DFT results

tetragonal ordered Hg₀.₅Cd₀.₅S₀.₅Te₀.₂₅Se₀.₂₅ (P4/mmm, no. 123) by DFT-HSE06 => volume 23.3 Å³/atom
monoclinic MgSiN₂ (Cm, no. 8) by vdW-DF-cx (remark: doubtful: it includes the strain energy of another functional's geometry) => formation energy -1.29 eV/atom
Ba2Pd2SeS3 (C2) by DFT-HSE06 => calculated band gap 1.50 eV
tetragonal Bi₂O₂Se (I4/mmm, no. 139), +1.5% shear strain between [001] and [100] by DFT-HSE06 (remark: doubtful) => hole mass (harmonic mean over directions) 0.459 m_e [experimental value: unstrained Bi2O2Se (I4/mmm): hole mass 2.41 m_e (single crystal, longitudinal, ARPES)]
hexagonal Cd₂CoSn (P6₃/mmc, no. 194) by DFT-PBEsol => density of states within about 0.2 eV of the Fermi level 0.358 states/eV per atom
orthorhombic Hf₃Pt₄Ge₄ (Immm, no. 71) by DFT-r2SCAN => formation energy -0.77 eV/atom
MgHg2STe2 (Cm) by DFT-HSE06 => lattice constant a 14.75 Å, lattice constant b 4.478 Å, lattice constant c 6.250 Å, density 6.318 g/cm³, mean distance to the nearest neighbour 2.612 Å, β of the conventional cell 114.9 °
orthorhombic Mn₃P (Cmcm, no. 63) by DFT-r2SCAN (remark: not the ground state) => magnetic moment 2.21 μB/atom